crystal & symmetry & system & method & remark & result & expt. \\
\hline
rock-salt rubidium iodide & - & - & DFT-r2SCAN & without LO-TO splitting & highest optical phonon frequency at Γ 75 1/cm & RbI (Fm-3m): highest zone-centre phonon 76 cm⁻¹ (film, far-infrared transmission) \\
Mo5CrN6 & C2/m, monoclinic & (001) plane strained biaxially by -2% & DFT (LDA) & - & D(E) averaged from about 0.4 eV below to about 0.4 eV above EF 0.547 states/eV per atom & - \\